Task: estimate the M06-2X result for tetragonal AgAlTe$_2$ (P$\bar{4}$m2, #115).
Answer: theoretical smallest direct gap 3.626 eV
Experiment gives AgAlTe2 (I-42d) a band gap of 2.35 eV.

Task: estimate the HSEsol result for Sr2OTe (P4/nmm).
Answer: theoretical smallest direct gap 2.751 eV

Task: estimate the r2SCAN0 result for SrZnAsI (R-3m) (on the lattice of CaZnAsI).
Answer: theoretical smallest direct gap 2.369 eV

Q: What does CAM-B3LYP give for orthorhombic Sc$_2$Se$_2$Te (Immm, #71) (under 2 GPa pressure)?
A: The theoretical smallest direct gap is 4.707 eV.

Task: estimate the HISS result for hexagonal LuVN$_2$ (P6$_3$/mmc, #194) (lattice parameters set to LuNbN$_2$ values).
Answer: theoretical smallest direct gap 0.612 eV

Q: What does DFT (LDA) give for rhombohedral ScAsO$_3$ (R3m, #160)?
A: The theoretical smallest direct gap is 4.332 eV.

Q: What does LC-ωPBE give for rhombohedral BaCN$_2$ (R$\bar{3}$m, #166)?
A: The theoretical smallest direct gap is 10.37 eV.

Task: estimate the DD-r2SCANH result for orthorhombic perovskite MgTiO3 (Pnma).
Answer: theoretical smallest direct gap 4.411 eV
Experiment gives MgTiO3 (geikielite, R-3) a band gap of 3.7 eV.

Task: estimate the DFT-HSE06 result for tetragonal MgZnTe$_2$ (P$\bar{4}$m2, #115).
Answer: theoretical smallest direct gap 2.560 eV

Task: estimate the DFT-PBEsol result for orthorhombic Ca$_2$SnSe$_2$S (Imm2, #44) ((001) in-plane biaxial strain of +0.75%).
Answer: theoretical smallest direct gap 1.296 eV

Task: estimate the HISS result for tetragonal Ba$_2$ZnO$_2$ClBr (I4mm, #107).
Answer: theoretical smallest direct gap 5.225 eV

Task: estimate the vdW-DF-cx result for orthorhombic In$_4$AlP$_3$Sb$_2$ (Imm2, #44) (remark: doubtful: the gap is so narrow that the bands may be crossed or inverted).
Answer: theoretical smallest direct gap 0.093 eV